First-principles data

[HSE06] Hf2CuAs4 [P-4m2, #115], neutral vacant copper site (VCu), 28-site supercell, all Δμ = 0 relative to the elemental phases (remark: doubtful: it includes the strain energy of another functional's geometry): defect formation enthalpy ΔH_f = 0.6 eV
[PBEsol] La4YSn3 [I4/mcm, #140]: formation energy per atom = -0.8 eV atom⁻¹
[HSE06+D3] AgGaP2S6 [C2, #5], freestanding sheet, 2-layer slab: calculated minimum vertical band gap = 2.610 eV
[r2SCAN] Ti2MoAu(110) [P4/mmm, #123], d_slab = 6.8 Å: electronic density of states near the Fermi level (within about 0.2 eV) = 0.915 states/eV per atom
[r2SCAN] Bi3O4Cl [P4/mmm]: atomic volume = 18 Å^3/atom; vs lab value: Bi3O4Cl (C2/c): volume 18.66 Å³/atom (293 K, diffraction)
[HSE06] In4Ga2PAs5 [Pmm2, #25]: calculated widest gap in the density of states around E_F = 0.653 eV, calculated electronic gap between occupied and empty levels = 0.653 eV
[HISS] MgSn5Te6(010) [C2/m, #12], d_slab = 13.2 Å: ionization potential = 4.9 eV
[r2SCAN] Pd4AuZn5 [P4/mmm], neutral Zn-on-Au antisite, 40-atom cell: average outward relaxation of the first-neighbor shell around the defect = -0.015 angstrom, largest host-atom relaxation distance = 0.023 angstrom
[PBEsol] titanium trisulfide, neutral antisite titanium on the sulfur sublattice (TiS) (3-fold site) in a sheet, simulation box of 32 atoms (remark: doubtful): E_vac − E_CBM = 4.9 eV
[BEEF-vdW] CaNi3Ag2 [Cmmm, #65]: electronic density of states near the Fermi level (within about 0.4 eV) = 1.054 states/eV per atom
[r²SCAN+D3(BJ)] Hf3SnSSe7 [P3m1], neutral Se vacancy (site 5 of 7), 36-atom cell: average outward relaxation of the first-neighbor shell around the defect = 0.341 angstrom, largest host-atom relaxation distance = 0.365 angstrom
[r²SCAN+SOC] La2Au3ZnGa4 [P-4m2, #115]: electronic density of states near the Fermi level (within about 0.4 eV) = 0.418 states/eV per atom